| Crystal | Symmetry | Case | Method | Remark | Volume [Å3/atom] | expt. |
|---|---|---|---|---|---|---|
| Bi1 O6 Sr3 | R-3, #148 | +0.5% axial strain in the [0001] direction | r2SCAN | - | 17 | - |
| C2 Hg1 N2 Te2 | C2/m, #12 | - | LDA | - | 22 | - |
| Fe3CoMn2 | C2/m | +0.8% biaxial strain in the (001) plane | PBEsol | doubtful | 10 | - |
| Ag4 Ge1 Se8 Ti1 Zn2 | C2, #5 | - | SevenNet-0 (machine-learned potential) | - | 26 | - |
| Ag9Cu | P4/m | +3% biaxial strain in the (100) plane | GFN1-xTB (tight binding) | - | 19 | - |
| Sn2 Te1 | Cmcm, #63 | - | PBEsol | - | 27 | - |
| Ba1 Cu3 O4 | Cmmm, #65 | -1.5% axial strain in the [100] direction | r2SCAN | doubtful: the cells may be in different spin or electronic states, so their differences needn't come from the stated change | 15 | unstrained Ba1 Cu3 O4 (Cmmm): volume 14.97 Å³/atom (diffraction) |
| Cr1 Fe5 Ni1 | R3m, #160 | - | SevenNet-l3i5 (machine-learned potential) | - | 11 | - |
| B3 Mo1 V1 | Amm2, #38 | Amm2 atomic arrangement with 56% mixed pairs | r2SCAN | - | 9 | - |
| SiBi3O7 | C2221 | - | MACE-MPA-0 (machine-learned potential) | - | 14 | - |
| Ag1 F6 Li1 Na1 | P-31c, #163 | - | r2SCAN | - | 13 | - |
| Au1 Pt1 Sn6 | R-3, #148 | - | PBEsol | - | 24 | - |